Within GGA-PBEsol, tetragonal MnFe (space group P4/mmm, #123) (remark: doubtful) is found to have a lattice parameter a of 2.422 Å, a unit-cell parameter c of 3.434 Å, a ρ_calc of 9.131 g/cc and a mean NN distance of 2.422 Å.
Within r²SCAN, orthorhombic BaSrZr2O6 (space group Imm2, #44) (pressurized to 20 GPa) is found to have a lattice parameter a of 5.674 Å, a ρ_calc of 6.429 g/cc, a mean NN distance of 2.126 Å and a mean Zr-site bond distance (CN = 6) of 2.043 Å.
Within GGA-PBE, monoclinic In6Al2N7P (space group Cm, #8) is found to have a lattice parameter a of 24.11 Å, a b lattice parameter of 3.518 Å, a unit-cell parameter c of 6.131 Å, a ρ_calc of 5.757 g/cc, a mean NN distance of 2.096 Å and an interaxial angle β in the conventional cell of 104.7 deg.
monoclinic ScNb3 (space group P2/m, #10) was studied in GGA-PBEsol, where its lattice parameter a equals 2.845 Å, its b lattice parameter equals 4.653 Å, its unit-cell parameter c equals 5.618 Å, its ρ_calc equals 7.323 g/cc, its mean NN distance equals 2.812 Å and its interaxial angle β in the conventional cell equals 99.33 deg.
A sheet of MnP2GeSe6 was studied in GGA-PBEsol, where its lattice parameter a equals 6.413 Å, its mean NN distance equals 2.315 Å and its thickness between the outermost atoms equals 3.404 Å.
Within GGA-PBE, hexagonal FeSe (space group P63/mmc) is found to have a lattice parameter a of 3.835 Å, a unit-cell parameter c of 5.026 Å, a ρ_calc of 6.995 g/cc and a mean NN distance of 2.529 Å. When it is measured, a = 3.636, c = 5.946 Å (diffraction) and the density is 6.7 g/cm³ (hexagonal, 298 K).
Within GGA-PBE, antifluorite magnesium plumbide is found to have a lattice parameter a of 6.914 Å, a ρ_calc of 5.140 g/cc, a mean NN distance of 2.994 Å, a shortest Pb–neighbor distance in the first coordination shell of 2.994 Å and a distance from Pb to its farthest first-shell neighbor of 2.994 Å. In experiments on it, a = 6.799 Å (antifluorite) and the density is 5.1 g/cm³ (antifluorite).
Within GGA-PBEsol, AgInO (space group P4/mmm) (at 2.5 GPa) (remark: doubtful) is found to have a lattice parameter a of 3.319 Å, a unit-cell parameter c of 4.472 Å and a mean In-site bond distance (CN = 4) of 2.347 Å.
Within GGA-PBE, a two-dimensional crystal of GeBiSbTe4 is found to have a lattice parameter a of 4.332 Å, a b lattice parameter of 7.525 Å, a mean NN distance of 2.975 Å and a thickness between the outermost atoms of 11.01 Å.
GeSi7 (space group R3m) was studied in GGA-PBE, where its lattice parameter a equals 3.889 Å, its unit-cell parameter c equals 38.10 Å, its ρ_calc equals 2.688 g/cc and its mean NN distance equals 2.372 Å.
rhombohedral TiMoC2 (space group R-3m, #166) was studied in r²SCAN, where its lattice parameter a equals 3.055 Å, its unit-cell parameter c equals 15.15 Å, its ρ_calc equals 6.828 g/cc, its mean NN distance equals 2.164 Å, its shortest C–neighbor distance in the first coordination shell equals 2.159 Å and its distance from C to its farthest first-shell neighbor equals 2.179 Å.
Within GGA-PBEsol, BaSc2SnO6 (space group R32) (at 8 GPa) is found to have a lattice parameter a of 5.594 Å, a unit-cell parameter c of 13.87 Å, a ρ_calc of 5.857 g/cc, a mean NN distance of 2.033 Å, a shortest O–neighbor distance in the first coordination shell of 1.981 Å and a distance from O to its farthest first-shell neighbor of 2.174 Å.
A two-dimensional crystal of Ba3SnO4 (uniaxial strain of -1% parallel to the shortest primitive vector) was studied in GGA-PBEsol (remark: doubtful), where its lattice parameter a equals 4.631 Å.
trigonal Sc3YIn2Ga3N9 (space group P31m, #157) (-1% axial strain in the [1-100] direction) was studied in GGA-PBEsol, where its lattice parameter a equals 5.470 Å, its unit-cell parameter c equals 7.720 Å, its ρ_calc equals 6.500 g/cc, its mean NN distance equals 2.167 Å, its shortest Ga–neighbor distance in the first coordination shell equals 2.062 Å and its distance from Ga to its farthest first-shell neighbor equals 2.263 Å.
rhombohedral SnSiWO6 (space group R3, #146) (+1% axial strain in the [0001] direction) was studied in GGA-PBE, where its lattice parameter a equals 5.468 Å, its unit-cell parameter c equals 13.98 Å, its ρ_calc equals 5.870 g/cc, its mean NN distance equals 1.859 Å, its shortest O–neighbor distance in the first coordination shell equals 1.804 Å and its distance from O to its farthest first-shell neighbor equals 1.871 Å.
Within GGA-PBE, γ-TiCu (-3% axial strain in the [001] direction) is found to have a lattice parameter a of 3.163 Å, a unit-cell parameter c of 5.744 Å, a ρ_calc of 6.439 g/cc, a mean NN distance of 2.610 Å, a shortest Ti–neighbor distance in the first coordination shell of 2.635 Å and a distance from Ti to its farthest first-shell neighbor of 3.163 Å. Measurements on unstrained TiCu (amorphous) find a density of 6.25 g/cm³. Measurements on unstrained TiCu (γ, B11, P4/nmm) find a = 3.107, c = 5.919 Å.